DFT results

Q: What does DFT-r2SCAN give for TaNbRu4 in P-3m1 (lattice parameters set to TaNbCo4 values)?
A: The mean nearest-neighbor separation is 2.493 Å and the ⟨d⟩ from the Ru site to its 6 NNs is 2.409 Å.

Task: estimate the DFT-HSE06 result for MgCu2-type HfMo2 (remark: without LO-TO splitting).
Answer: highest optical phonon frequency at Γ 334 cm-1

Q: What does sX-LDA give for MgCdPb2O4 in Pmm2?
A: The calculated band-gap energy is 1.76 eV.

Q: What does DFT-HSE06 give for Ge4Si7C in P3m1 (ε_biax = -0.75% in the (0001) plane)?
A: The calculated band-gap energy is 0.00 eV.

Q: What does DFT-r2SCAN give for Ti4RuZn in P4/mmm?
A: The theoretical density is 6.318 g cm⁻³, the mean nearest-neighbor separation is 2.701 Å, the lattice parameter along the a axis is 3.050 Å, the cell length c is 10.11 Å and the ⟨d⟩ from the Zn site to its 8 NNs is 2.755 Å.

In experiments on SnSe2 (P-3m1), the volume is 25.74 Å³/atom (diffraction).
Task: estimate the DFT-PBEsol result for SnSe2 in Pbca.
Answer: V/N 28.3 A^3/atom

Q: What does DFT-HSE06 give for CrMoAs2 in Pmc21 (at 4 GPa)?
A: The calculated band-gap energy is 0.00 eV.

Q: What does HSE06+D3(BJ) give for Nb2Se5 in Pmmn?
A: The ΔH_f is -0.39 eV per atom.

Task: estimate the DFT-HSE06 result for Pt3Fe2Ni2 in Imm2 (at 15 GPa).
Answer: density of states N(E) averaged over approximately E_F ± 0.2 eV 0.371 states/eV per atom, spin polarization ratio near the Fermi energy -38.78 % and maximum local spin moment 3.293 μ_B

Task: estimate the MACE-MPA-0 (machine-learned potential) result for CuGeSbSe in R3m.
Answer: single-crystal elastic constant C44 15.71 GPa, Poisson's ratio (Voigt–Reuss–Hill average) 0.324, longitudinal wave velocity of the polycrystalline aggregate 3.685 km s⁻¹, speed of sound (shear waves, polycrystal) 1.881 km s⁻¹ and θ_D^el 213.8 K

Task: estimate the DFT-PBEsol result for SiO2 in P21/c (remark: doubtful).
Answer: m_h* (harmonic average over directions) 3.324 m_e

Task: estimate the r2SCAN+SOC result for HfNb3In2 in P1 (ε_biax = -3% in the (001) plane).
Answer: density of states N(E) averaged over approximately E_F ± 0.4 eV 0.695 states/eV per atom

Task: estimate the SCAN result for WRh2Al in P4/mmm.
Answer: ΔH_f -0.73 eV per atom

Measurements on C6HBr2N3O6 (C2) at ambient pressure find a volume of 14.61 Å³/atom (296 K, diffraction).
Q: What does HSE06+D3(BJ) give for C6HBr2N3O6 in C2 (at 4.5 GPa)?
A: The V/N is 11.8 A^3/atom.

Task: estimate the DFT-PBEsol result for Ba2WInO6 in Fm-3m.
Answer: V/N 14.0 A^3/atom

Task: estimate the r2SCAN-L result for Rb5AgO2Se in P4/mmm.
Answer: ΔH_f -1.10 eV per atom

Q: What does DFT-PBEsol give for MnIr8 in I4/mmm?
A: The bulk modulus is 356 GPa.

Measurements on unstrained V2MoO8 (Cmm2) find a volume of 13.18 Å³/atom (diffraction).
Task: estimate the PBEsol+U result for V2MoO8 in Cmm2 (uniaxial strain ∥ [100]: +1.5%).
Answer: V/N 12.9 A^3/atom

Task: estimate the HSE06+D3 result for Hf4ZrS6Se4 in P3m1 (at 1 GPa).
Answer: V/N 23.0 A^3/atom

Task: estimate the r2SCAN+D3(BJ) result for SO2 in Aea2 (uniaxial strain ∥ [010]: -2%).
Answer: m_h* (harmonic average over directions) 1.802 m_e, E_strain 0.603 meV/atom and axial stress under uniaxial loading (tensile positive) -0.378 GPa

Task: estimate the DFT (LDA) result for Ga6PAs5 in Cm.
Answer: calculated minimum vertical band gap 0.523 eV

Task: estimate the DFT-PBEsol result for DyGaH4F2 in I4/mmm.
Answer: ΔH_f -1.09 eV per atom

Q: What does optPBE-vdW give for RuNi3Ag3Al in R3m?
A: The density of states N(E) averaged over approximately E_F ± 0.2 eV is 0.826 states/eV per atom, the spin polarization ratio near the Fermi energy is -18.86 % and the maximum local spin moment is 1.102 μ_B.

When Fe (bcc α) is measured, the saturation moment per atom is 2.2 μB.
Task: estimate the MGGAC result for epsilon-Fe (parallel spin alignment).
Answer: total magnetic moment per atom 2.61 μ_B/atom

Q: What does DFT-r2SCAN give for Cu2Sc2Se2TeS in P1 (lattice parameters set to Cu2Al2Se2TeS values)?
A: The m_h* (harmonic average over directions) is 1.055 m_e.

Task: estimate the PBEsol+DMFT result for Hf2ZrCo3 in P4/mmm.
Answer: long-time d-shell moment in the paramagnet (maximum over sites) 0.484 μ_B, largest instantaneous d-shell magnetic moment 1.488 μ_B and mass enhancement m*/m 1.627

Q: What does DFT-r2SCAN give for TlSe-type InGaSe2 in I4/mcm (initial space group P4/ncc)?
A: The V/N is 25.8 A^3/atom.

Q: What does DFT-HSE06 give for WMn2InB4 in Pmmm?
A: The density of states N(E) averaged over approximately E_F ± 0.2 eV is 0.290 states/eV per atom, the spin polarization ratio near the Fermi energy is -21.69 % and the maximum local spin moment is 2.821 μ_B.

Q: What does RPA@PBEsol give for MnCrB4 in P6/mmm (remark: doubtful: it includes the strain energy of another functional's geometry)?
A: The ΔH_f is -0.28 eV per atom.

Q: What does rev-vdW-DF2 give for Ta2MoS4Se2 in P-6m2 (ε_biax = +1.5% in the (0001) plane)?
A: The V/N is 20.7 A^3/atom.

Task: estimate the DFT-HSE06 result for Al2GaP3 in Immm.
Answer: density of states N(E) averaged over approximately E_F ± 0.2 eV 0.337 states/eV per atom

Task: estimate the DFT-PBEsol result for Pb5SnZnTe7 in R3m.
Answer: V/N 31.4 A^3/atom